{"compound": "PbGa2O4", "space_group": "#227", "method": "MACE-MPA-0+D3(BJ) (machine-learned potential)", "mean atomic volume [Å³ per atom]": 13, "experimental value": "PbGa2O4 (P1): volume = 15.07 Å³/atom (diffraction)"}
{"compound": "Mg3DyY2ZnSi2", "space_group": "#38", "method": "PET-OMat-S (machine-learned potential)", "mean atomic volume [Å³ per atom]": 22}
{"compound": "BeCu2I4", "space_group": "#121", "method": "PBEsol", "mean atomic volume [Å³ per atom]": 28}
{"compound": "NbSn2PtTe7Se", "space_group": "#6", "method": "SCAN+rVV10", "mean atomic volume [Å³ per atom]": 29}
{"compound": "Hf4AuSnN2", "space_group": "#187", "method": "PBEsol", "mean atomic volume [Å³ per atom]": 16}
{"compound": "KBiO2", "space_group": "C2/c", "method": "MACE-MPA-0 (machine-learned potential)", "mean atomic volume [Å³ per atom]": 20, "experimental value": "volume = 18.92 Å³/atom (diffraction)"}
{"compound": "Ba2Pd6SiAs", "space_group": "#166", "method": "r2SCAN", "mean atomic volume [Å³ per atom]": 21}
{"compound": "Zr3TaPt2Ge4", "space_group": "#8", "method": "PBEsol", "mean atomic volume [Å³ per atom]": 17}
{"compound": "La2ScZn", "space_group": "#99", "method": "PBEsol", "mean atomic volume [Å³ per atom]": 26}
{"compound": "Zr3RuZn2", "space_group": "#164", "method": "MACE-MPA-0 (machine-learned potential)", "mean atomic volume [Å³ per atom]": 18}
{"compound": "Cu2CdSiS3Se", "space_group": "#8", "method": "r²SCAN+D3(BJ)-ATM", "mean atomic volume [Å³ per atom]": 20}
{"compound": "β-MgAgSb", "method": "PBEsol", "mean atomic volume [Å³ per atom]": 22, "experimental value": "MgAgSb (I-4c2): volume = 22.27 Å³/atom (diffraction)"}
{"compound": "VMoMnFeAl", "space_group": "#160", "method": "PBEsol", "mean atomic volume [Å³ per atom]": 12}
{"compound": "FeTi2Si2", "space_group": "#12", "method": "PBEsol", "mean atomic volume [Å³ per atom]": 14}
{"compound": "CrCo4", "space_group": "#87", "method": "MEAM (force field)", "mean atomic volume [Å³ per atom]": 11}
{"compound": "SrMgBi2", "space_group": "#139", "method": "PBEsol", "mean atomic volume [Å³ per atom]": 31}
{"compound": "LiO", "space_group": "#187", "method": "HSE06", "mean atomic volume [Å³ per atom]": 8, "experimental value": "LiO (P63/mmc): volume = 8.47 Å³/atom (diffraction)"}
{"compound": "Gd2AgZn", "space_group": "#123", "method": "CHGNet 0.3.0 (machine-learned potential)", "mean atomic volume [Å³ per atom]": 24}
{"compound": "HoFe3BC", "space_group": "P63/mmc", "method": "r2SCAN", "mean atomic volume [Å³ per atom]": 11}
{"compound": "CrRu2", "space_group": "#12", "method": "PBEsol", "mean atomic volume [Å³ per atom]": 13}
{"compound": "Co3IrAlGa3", "space_group": "#47", "method": "PET-OMat-S (machine-learned potential)", "mean atomic volume [Å³ per atom]": 13}
{"compound": "Ru3Al2B2", "space_group": "Cmmm", "method": "r2SCAN", "mean atomic volume [Å³ per atom]": 11}
{"compound": "MoSiGe", "space_group": "P3212", "method": "r2SCAN", "mean atomic volume [Å³ per atom]": 14}
{"compound": "RhCoPt2", "space_group": "#166", "method": "PBEsol", "mean atomic volume [Å³ per atom]": 14}